| crystal | symmetry | measured | theory | average volume per atom [A^3/atom] |
|---|---|---|---|---|
| TaTi3Si4 | Pmmm | - | PET-OMAD-S (machine-learned potential) | 15 |
| stishovite (silicon dioxide) | P4_2/mnm | volume = 7.77 Å³/atom (diffraction) | CHGNet 0.3.0 (machine-learned potential) | 8 |
| PbCaSn2O6 | I-42m | - | MACE-MPA-0 (machine-learned potential) | 13 |
| rocksalt zirconium mononitride | Fm-3m | volume = 11.99 Å³/atom (diffraction) | PET-OMat-S (machine-learned potential) | 12 |
| aphthitalite (K3NaS2O8) | - | volume = 14.59 Å³/atom (diffraction) | PET-OMAD-S (machine-learned potential) | 15 |
| HfNbCN | P3m1 | - | PW91 | 12 |
| Sn3PbSe4 | Pm-3m | - | PET-OMAD-S (machine-learned potential) | 27 |
| tungsten(VI) oxide | Pm-3m | WO3 (P21/c): volume = 13.22 Å³/atom (diffraction) | DFT (PBEsol) | 14 |